DFT results

- rhombohedral Be2SnO4 (#148): DFT (r2SCAN) magnetic moment per atom 0.00 μB per atom
- (01-12) trigonal Pd4CuAg surface (#164): DFT (r2SCAN) specific surface energy 1.40 J m-2
- Ba2SiSe2S2 (P21/m): an estimate of Ce³⁺'s light (PBEsol ΔSCF and a learned potential's force constants) estimated Ce³⁺ Stokes shift 0.29 eV, est. emission FWHM per band (Ce³⁺ doublet, 300 K) 209 meV
- orthorhombic Pb2SbF7 (#36): DFT (r2SCAN) magnetic moment per atom 0.00 μB per atom
- Ta3Ir4Zn (P2/m): DFT-LDA volumetric mass density 19.11 g cm⁻³, energy above the lowest-energy combination of other phases 87 meV per atom, DOS(EF) 0.60 per eV per atom
- hexagonal ZrMnGe (#189): DFT (r2SCAN) shear modulus μ 80 GPa, Young's modulus E 196 GPa
- tetragonal VCoSn4 (#125): DFT (r2SCAN) volumetric mass density 8.15 g cm⁻³, energy above the lowest-energy combination of other phases 98 meV per atom, energy of cohesion 3.69 eV/atom, DOS(EF) 0.39 per eV per atom
- NaInSnTeSe6 (C2): r²SCAN+rVV10 volumetric mass density 5.14 g cm⁻³, energy above the lowest-energy combination of other phases 25 meV per atom, energy of cohesion 3.11 eV/atom
- orthorhombic CrCo6Be5 (#65): DFT (r2SCAN) B0 230 GPa
- (110) tetragonal Cu2NiAl surface (#99), spin-paired calculation: DFT (r2SCAN) specific surface energy 1.67 J m-2
- (010) orthorhombic Er3Ru2GaGe2 surface (#63): DFT (r2SCAN) (remark: on (010), nearest to Er and Ga) adsorption energy ΔE_ads of N2 dissociated into neighboring fragments, calculated with r2SCAN -3.25 eV
- monoclinic PbLaRhTiO6 (#7): DFT (r2SCAN) volumetric mass density 8.05 g cm⁻³, energy of cohesion 5.84 eV/atom
- tetragonal La3Th2Ti2N8 (#107): DFT (r2SCAN) formation enthalpy -1.76 eV/atom
- triclinic Sc17Mo3TcO35F (#1): DFT (r2SCAN) (remark: the magnetic order is undecided) magnetic moment per atom 0.00 μB per atom
- RbLiCa2I6 (P-1): r²SCAN+rVV10 mean atomic volume 41.7 Å^3/atom
- orthorhombic Ba4SbI5 (#71): HSEsol calculated energy band gap 1.90 eV